DFT results

vaterite LuBO3 in C2/c
functional: r²SCAN
net magnetic moment μ: 0.0 μB per atom

IrVO4 in Cmmm, No. 65
functional: r²SCAN
remark: the magnetic order is undecided
net magnetic moment μ: 0.1 μB per atom

Sr2ThSi4O12 in P4/nbm, No. 125
functional: r²SCAN
ΔE_f: -3.3 eV atom⁻¹

SrSn3(PO4)4 in P2_1, No. 4
functional: GGA-PBEsol
volume per atom: 13 Å³ per atom

LiCa3ErO5 in P21
functional: HSE
remark: 4f levels left out
calculated band gap: 5.5 eV

TaW2Mo2 in P4/nmm, No. 129
functional: r²SCAN
theoretical density: 15.23 g/cm³
energy above the convex hull of competing phases: 7 meV/atom
cohesive energy (E_coh): 7.15 eV atom⁻¹
DOS at E_F: 0.30 per eV per atom

Ru2GaAs in P2_1, No. 4
functional: r²SCAN
volume per atom: 14 Å³ per atom

Ti2O3F2 in Cmmm, No. 65
functional: r²SCAN
ΔE_f: -3.4 eV atom⁻¹

VCrP in P-62m
functional: GGA-PBEsol
modulus of rigidity (G): 128 GPa
elastic modulus: 328 GPa

Cu2Cr3IrSe8 in P4_332, No. 212
functional: r²SCAN
ΔE_f: -0.6 eV atom⁻¹

CsCa3Nb8O16 in P2/c, No. 13
functional: r²SCAN
net magnetic moment μ: 0.0 μB per atom

Zr3NS4 in R-3m, No. 166
functional: r²SCAN
theoretical density: 4.29 g/cm³
energy above the convex hull of competing phases: 138 meV/atom
cohesive energy (E_coh): 5.95 eV atom⁻¹
DOS at E_F: 0.17 per eV per atom

YCo4Si in P-6m2, No. 187
functional: r²SCAN
net magnetic moment μ: 0.9 μB per atom
observed: YCo4Si (hexagonal CaCu5-type, P6/mmm): saturation moment per atom 0.4483 μB (powder, 5 K, SQUID magnetisation)

Rh5In3 in Cmmm, No. 65
functional: r²SCAN
theoretical density: 11.26 g/cm³
energy above the convex hull of competing phases: 70 meV/atom
cohesive energy (E_coh): 4.62 eV atom⁻¹
DOS at E_F: 0.66 per eV per atom

HfZr2Ni2(110) in Pnnm, No. 58, non-spin-polarized
functional: r²SCAN
surface formation energy: 1.8 J m⁻²

NaCoMnO4 in Pmmn, No. 59
functional: r²SCAN
ΔE_f: -1.8 eV atom⁻¹

Pt4Ag4Ga in R-3m, (0001) surface, sites: 1
functional: RPA, on RPBE's structures
remark: relaxed again to a volume 8% larger than its try's
RPA adsorption energy of O: 1.65 eV
adsorption energy of OH in the random phase approximation: 0.72 eV
ΔE_O* − ΔE_OH* at the RPA level: 0.93 eV

Pd8CuAg5Hg2(001) in C2/m, No. 12
functional: RPBE
RPBE-calculated adsorption energy E_ads for OOH: 4.15 eV

Y2RuIr in Fm-3m, No. 225
functional: r²SCAN
theoretical density: 9.94 g/cm³
energy above the convex hull of competing phases: 31 meV/atom
cohesive energy (E_coh): 6.03 eV atom⁻¹
DOS at E_F: 0.45 per eV per atom

In5P8S5 in C2, No. 5
functional: r²SCAN
optical dielectric constant calculated with r2SCAN: 7.71

Ba3SbBO3 in P63/mmc, (11-28) surface
functional: r²SCAN
surface formation energy: 0.7 J m⁻²

KAuIn3Pb in Cmcm, No. 63
functional: r²SCAN
theoretical density: 8.07 g/cm³
energy above the convex hull of competing phases: 35 meV/atom
cohesive energy (E_coh): 2.66 eV atom⁻¹
DOS at E_F: 0.32 per eV per atom

Sc4B2N3 in P-3m1, No. 164
functional: r²SCAN
modulus of rigidity (G): 173 GPa
elastic modulus: 406 GPa

Ni3CoO6(01-12) in R3, No. 146, slab: large
functional: r²SCAN
F adsorption energy (r2SCAN): 0.44 eV